DFT results

HISS run on CdPb4S3Se2 [I4mm, tetragonal], under biaxial strain of +2.25% in the (110) plane (remark: without LO-TO splitting) finished: maximum zone-center phonon frequency (no LO-TO splitting) = 241 cm-1
PBEsol run on BaAs [P-62m] (remark: without LO-TO splitting) finished: maximum zone-center phonon frequency (no LO-TO splitting) = 245 cm-1
PBEsol run on ordered GaP0.4Sb0.6 [Imm2, orthorhombic] (remark: without LO-TO splitting) finished: maximum zone-center phonon frequency (no LO-TO splitting) = 352 cm-1
r2SCAN run on orthorhombic zinc germanium dinitride [Pna21, orthorhombic], uniaxial strain ε = -2% along [100] (remark: without LO-TO splitting) finished: maximum zone-center phonon frequency (no LO-TO splitting) = 791 cm-1; vs expt.: unstrained ZnGeN2 (Pna21): highest zone-centre phonon = 785.9 cm⁻¹ (single crystal, polarized micro-Raman)
r2SCAN run on BaAg3Si [I4mm] (remark: without LO-TO splitting) finished: maximum zone-center phonon frequency (no LO-TO splitting) = 264 cm-1
PET-OMAD-S (machine-learned potential) run on ZnRuY [P-6m2, hexagonal] (remark: without LO-TO splitting) finished: maximum zone-center phonon frequency (no LO-TO splitting) = 247 cm-1
PBEsol run on SrRaSTe [R3m, rhombohedral] (remark: without LO-TO splitting) finished: maximum zone-center phonon frequency (no LO-TO splitting) = 175 cm-1
r2SCAN run on Al2InYN4 [I-4, tetragonal], biaxially strained by +4.5% in the (001) plane, cell otherwise fixed (remark: without LO-TO splitting) finished: maximum zone-center phonon frequency (no LO-TO splitting) = 612 cm-1
PBEsol run on magnesium metagermanate [R32, rhombohedral] (remark: without LO-TO splitting) finished: maximum zone-center phonon frequency (no LO-TO splitting) = 705 cm-1; vs expt.: MgGeO3 (R-3): highest zone-centre phonon = 719 cm⁻¹ (powder, 293 K, Raman spectroscopy)
PBEsol run on RbAgTe [P63/mmc] (remark: without LO-TO splitting) finished: maximum zone-center phonon frequency (no LO-TO splitting) = 142 cm-1
SevenNet-l3i5 (machine-learned potential) run on CsO4Br [F-43m, cubic] (remark: without LO-TO splitting) finished: maximum zone-center phonon frequency (no LO-TO splitting) = 833 cm-1
PET-MAD-S 1.6 (machine-learned potential) run on Zr2BaAs2 [I4/mmm, tetragonal] (remark: without LO-TO splitting) finished: maximum zone-center phonon frequency (no LO-TO splitting) = 256 cm-1
PBEsol run on MoHf2SiC4 [P3m1, trigonal], uniaxial strain ε = +2.25% along [1-100] (remark: doubtful: the cells may differ in a second way, such as a distortion that only some of them made, so their differences needn't come from the stated change; without LO-TO splitting) finished: maximum zone-center phonon frequency (no LO-TO splitting) = 770 cm-1
PET-MAD-S 1.6 (machine-learned potential) run on HgNi [Pm-3m], -1.5% biaxial strain in the (001) plane (remark: without LO-TO splitting) finished: maximum zone-center phonon frequency (no LO-TO splitting) = 182 cm-1
PBEsol run on AlGa3N3As [P3m1, trigonal] (remark: without LO-TO splitting) finished: maximum zone-center phonon frequency (no LO-TO splitting) = 716 cm-1
N12 run on Hg5PbS2Te4 [P3m1, trigonal] (remark: without LO-TO splitting) finished: maximum zone-center phonon frequency (no LO-TO splitting) = 239 cm-1